## η-AuSn<sub>4</sub> [Ccce], +3% [100] uniaxial strain
MACE-MPA-0 (machine-learned potential) results
average volume per atom: 26 Å3/atom
experiment: unstrained AuSn4 (Aea2): volume 24.84 Å³/atom (diffraction)

## MgAgF<sub>4</sub> [I4/mcm]
PET-MAD-S 1.6 (machine-learned potential) results
formation enthalpy: -2.5 eV per atom

## MgZn5S2Te4 [Cm]
HSE06 hybrid DFT results
average volume per atom: 26 Å3/atom

## CdAg<sub>3</sub> [P-6m2]
r2SCAN meta-GGA results
average volume per atom: 18 Å3/atom

## In<sub>4</sub>P<sub>2</sub>AsSb [I-4]
HSE06 hybrid DFT results
calculated E<sub>g</sub> (direct): 0.685 eV

## CaLaNi<sub>2</sub>As<sub>2</sub> [P-3m1]
vdW-DF-C09 results
remark: doubtful: it includes the strain energy of another functional's geometry
formation enthalpy: -0.9 eV per atom

## NbPd<sub>4</sub> [I4/m], under biaxial strain of -1.5% in the (001) plane
HSE06 hybrid DFT results
N(E) within ~0.2 eV of E<sub>F</sub>: 0.537 states/eV per atom
strain energy E<sub>s</sub>: 3.853 meV/atom
half-trace of the in-plane stress tensor (compression negative): -2.800 GPa

## Zr<sub>3</sub>Mo<sub>2</sub> [R-3m]
HSE06 hybrid DFT results
N(E) within ~0.2 eV of E<sub>F</sub>: 0.654 states/eV per atom

## Zn<sub>3</sub>SeTe<sub>2</sub> [Cc]
DFT-LDA results
average volume per atom: 25 Å3/atom

## Ba3SrSn8 [Pmn21]
HSE06 hybrid DFT results
enthalpy of mixing ΔH<sub>mix</sub> from the Pnma end members BaSn<sub>2</sub> and SrSn<sub>2</sub>: -5.740 meV/atom

## Mg<sub>3</sub>Cd<sub>5</sub>S<sub>8</sub> [R3m]
r2SCAN meta-GGA results
average volume per atom: 24 Å3/atom

## Ag<sub>2</sub>CuSiS<sub>4</sub> [I-4]
DFT (PBEsol) results
compression modulus: 79 GPa

## Au2HgSiSSe3 [Cm]
BEEF-vdW results
lowest Γ-point phonon frequency excluding acoustic modes (imaginary reported as negative): 14.18 1/cm

## Ta<sub>2</sub>W<sub>3</sub>CN<sub>4</sub> [P-6m2]
r2SCAN meta-GGA results
formation enthalpy: -0.5 eV per atom

## Ba<sub>2</sub>H<sub>2</sub>O<sub>2</sub>ClBr [P3m1]
DFT (PBEsol) results
Hill shear modulus: 9.74 GPa
Young's modulus (Voigt–Reuss–Hill average): 26.53 GPa
single-crystal elastic constant C11: 54.56 GPa
single-crystal elastic constant C12: 27.02 GPa
single-crystal elastic constant C13: 17.67 GPa

## InGaAl4N3P3 [Cm, monoclinic], ε = +3% along [100], all other strain components zero
r2SCAN+D4 results
calculated E<sub>g</sub> (direct): 0.523 eV

## MgNb<sub>2</sub>O<sub>2</sub>F<sub>8</sub> [C2/m]
HSE06+D3(BJ) results
Hill shear modulus: 10.76 GPa
Young's modulus (Voigt–Reuss–Hill average): 28.15 GPa
highest Gamma-point phonon wavenumber of the calculated cell: 1075 1/cm
Poisson's ratio ν<sub>H</sub> in the Hill approximation: 0.307

## D022 NbPd<sub>3</sub> [I4/mmm], under biaxial strain of -1.5% in the (110) plane, other dimensions fixed
HSE06 hybrid DFT results
lowest Γ-point phonon frequency excluding acoustic modes (imaginary reported as negative): 154.3 1/cm

## MgLaAuP<sub>2</sub> [P3m1]
HSE06 hybrid DFT results
calculated E<sub>g</sub> (direct): 1.481 eV

## RuGeSi [P-62m]
LDA (VWN) results
N(E) within ~0.2 eV of E<sub>F</sub>: 0.683 states/eV per atom

## PbSi7 [P3m1]
GFN1-xTB (tight binding) results
N(E) within ~0.2 eV of E<sub>F</sub>: 0.290 states/eV per atom

## In<sub>3</sub>AlP<sub>3</sub>As [Amm2], under biaxial strain of -1.2% in the (010) plane
r2SCAN meta-GGA results
remark: without LO-TO splitting
maximum zone-center phonon frequency (no LO-TO splitting): 403 1/cm

## CdHgZn2S4 [Cm], +1.5% uniaxial strain along [010]
AM05 results
calculated energy gap: 1.0 eV

## B3N2As [I-4m2], at 5 GPa
r2SCAN meta-GGA results
remark: without LO-TO splitting
maximum zone-center phonon frequency (no LO-TO splitting): 1026 1/cm

## Ta<sub>2</sub>TiSi<sub>3</sub>C<sub>6</sub> [P3m1], [0001], [11-20] shear strain component = +1.2%
MACE-MPA-0 (machine-learned potential) results
remark: without LO-TO splitting
maximum zone-center phonon frequency (no LO-TO splitting): 691 1/cm

## Ga<sub>2</sub>AsSb [P3m1], external pressure of 4 GPa
GAM results
average volume per atom: 26 Å3/atom

## Sr<sub>2</sub>Ru<sub>4</sub>Ge<sub>2</sub>AsP [Amm2]
r2SCAN meta-GGA results
remark: without LO-TO splitting
maximum zone-center phonon frequency (no LO-TO splitting): 382 1/cm

## Sc<sub>2</sub>S<sub>3</sub> [P2<sub>1</sub>/m]
DFT (PBEsol) results
average volume per atom: 21 Å3/atom

## BaPb<sub>2</sub>F<sub>6</sub> [Immm], external pressure of 2.5 GPa
r2SCAN meta-GGA results
lowest Γ-point phonon frequency excluding acoustic modes (imaginary reported as negative): 53.87 1/cm
direction-averaged optical dielectric constant: 2.882
isotropically averaged refractive index n(λ → ∞): 1.698

## Zn<sub>2</sub>C [P6<sub>3</sub>/mmc]
HISS results
average volume per atom: 15 Å3/atom

## Zn<sub>4</sub>S<sub>2</sub>SeTe [Pm], uniaxially strained by +1.6% along [100], zero transverse strain
DD-RSH-CAM results
calculated energy gap: 2.3 eV

## Tl<sub>3</sub>VO<sub>4</sub> [Imm2], -1.5% [100] uniaxial strain
evGW@r2SCAN results
remark: doubtful: the step to a band edge, which was taken from another method's bands, may not hold here
calculated energy gap: 3.9 eV